Calculated properties

According to r2SCAN+rVV10, NaBiSe2 in C2/c has a volume of 26.4 Å³/atom. At the r²SCAN level, BaAgGe in P63/mmc shows a volume of 28.9 Å³/atom. According to r²SCAN, LaSbN2 in Cc has a volume of 18.2 Å³/atom. At the r2SCAN+U level, Gd7Cu16ZnO32 in P1 shows a volume of 11.0 Å³/atom. According to r²SCAN, Ti28CuC24 in R-3 (no spin) has a volume of 11.0 Å³/atom. At the r²SCAN level, NiMo4S8 in P63mc shows a volume of 17.4 Å³/atom. According to r²SCAN, ordered CoSe0.5S1.5 in P212121 has a volume of 15.0 Å³/atom. At the r²SCAN level, Zn3Ga6AlGe3N13 in P63 shows a volume of 11.3 Å³/atom. At the r²SCAN level, Hf3PbB4 in P-6m2 shows a volume of 13.0 Å³/atom. At the r2SCAN+U level, MoO(AsO4) in P4/n shows a volume of 12.3 Å³/atom. At the r2SCAN+rVV10 level, ordered In0.25Ga0.75Sb in P-43m shows a volume of 29.9 Å³/atom. At the r²SCAN level, LiYZr11O23 in P1 shows a volume of 12.1 Å³/atom. At the r²SCAN level, Hf8CuAu3 in P4/mmm shows a volume of 19.9 Å³/atom. At the r2SCAN+rVV10 level, LiAlTe2 in P-4m2 shows a volume of 29.3 Å³/atom. At the r2SCAN+rVV10 level, Hg2InBi5 in Cm shows a volume of 30.1 Å³/atom. At the r2SCAN+rVV10 level, SnO2 in Pnma shows a volume of 12.5 Å³/atom. Experiment gives SnO2 (P42/mnm) a volume of 11.92 Å³/atom (diffraction). According to HSE06+D3, AgI in C2/c has a volume of 30.1 Å³/atom. When AgI (P6mm) is measured, the volume is 34.45 Å³/atom (diffraction). At the r²SCAN level, TiTa4Re4Os in R-3m shows a volume of 15.9 Å³/atom. According to r²SCAN, MgHf3B8 in P6/mmm has a volume of 9.8 Å³/atom. At the r²SCAN level, Heusler ScPd2In shows a volume of 17.4 Å³/atom. According to r2SCAN+rVV10, Tl3SrHgTa3O14 in R-3m has a volume of 13.3 Å³/atom. According to r²SCAN, BaTaReO3(PO4)2 in R3 has a volume of 13.9 Å³/atom. According to r²SCAN, Ti5Ni16 in P-6m2 (no spin) has a volume of 11.5 Å³/atom. At the r²SCAN level, Al in Fm-3m shows a volume of 15.9 Å³/atom. Experiment gives Al (Fm-3m) a volume of 16.60 Å³/atom (diffraction).